At the DFT (r2SCAN) level, Sr3Zn3CdIn2Ga6 (C2) shows a V/N of 22.1 A^3/atom.
Measurements on LaVO4 (P21/c) find a volume of 13.91 Å³/atom (diffraction). According to r²SCAN+D3(BJ)-ATM, lanthanum vanadate (No. 88) has a V/N of 13.4 A^3/atom.
At the OFR2 level, K3Rb2AuO2Te (P-4m2) shows a V/N of 30.7 A^3/atom.
According to MACE-MPA-0 (machine-learned potential), Fe$_4$Pt$_5$ (No. 139) has a V/N of 14.4 A^3/atom.
At the rev-vdW-DF2 level, HfSnS$_2$Te$_2$ (No. 10) shows a V/N of 27.2 A^3/atom.
Experimentally, TiAu2 (I4/mmm) has a volume of 16.74 Å³/atom (diffraction). According to PET-OMat-S (machine-learned potential), TiAu2 (P4/nmm) has a V/N of 17.5 A^3/atom.
At the DFT (PBEsol) level, ordered Ba$_{1.5}$Sr$_{0.5}$SnO$_4$ (No. 38) shows a V/N of 15.9 A^3/atom.
At the MACE-MPA-0 (machine-learned potential) level, CrFeCo$_4$ (No. 2) shows a V/N of 10.9 A^3/atom.
At the DFT (PBEsol) level, YScCu$_2$O$_2$Se$_2$ (No. 99) shows a V/N of 15.1 A^3/atom.
Experimentally, CuC4N2H4Cl2 (C2/m) has a volume of 11.75 Å³/atom (295 K, diffraction). At the rVV10 level, CuC4N2H4Cl2 (C2/m) shows a V/N of 11.5 A^3/atom.
According to DFT (PBEsol), MoCr3Rh4 (I4/mmm) (remark: not the ground state) has a V/N of 12.9 A^3/atom.
At the DFT (r2SCAN) level, Zr$_2$TaTiO$_8$ (No. 21) shows a V/N of 13.5 A^3/atom.
According to DFT (PBEsol), TaNiSi (No. 62) has a V/N of 13.1 A^3/atom.
At the DFT (r2SCAN) level, Sr$_2$Ca$_2$SbBiO (No. 107) shows a V/N of 28.2 A^3/atom.
According to SevenNet-0 (machine-learned potential), Ti$_2$VSi$_6$ (No. 21) has a V/N of 13.7 A^3/atom.
At the DFT (PBEsol) level, Zr$_2$Ni$_2$Sb (No. 127) shows a V/N of 16.8 A^3/atom.
At the MACE-MPA-0 (machine-learned potential) level, MgSc$_3$In$_2$ (No. 123) shows a V/N of 22.8 A^3/atom.
According to DFT (PBEsol), Ba$_2$AuCu (No. 160) has a V/N of 36.0 A^3/atom.
At the PET-OMat-S (machine-learned potential) level, CsH$_2$I (No. 59) shows a V/N of 32.9 A^3/atom.
According to PET-OMat-S (machine-learned potential), PtAu$_3$Pd$_2$Cu$_6$ (No. 107) has a V/N of 14.2 A^3/atom.
At the SevenNet-0 (machine-learned potential) level, Fe4NiPt5Cu2 (I4/mmm) shows a V/N of 13.3 A^3/atom.
At the DFT (r2SCAN) level, Ga$_3$AlBAs$_5$ (No. 44) shows a V/N of 20.9 A^3/atom.
At the DFT (PBEsol) level, Hf3Ti3Ni4Zn2 (I4/mmm) shows a V/N of 14.9 A^3/atom.
According to rigid-ion Morse (force field), Ti3SnO8 (Immm) has a V/N of 10.8 A^3/atom.